DFT results

HSE predicts that Lu2O2S (P-3m1) has a calculated minimum vertical gap between the valence and conduction bands of 4.27 eV. Measurements on it find an optical gap of 4.48 eV (at an unstated temperature, by diffuse reflectance, on a powder).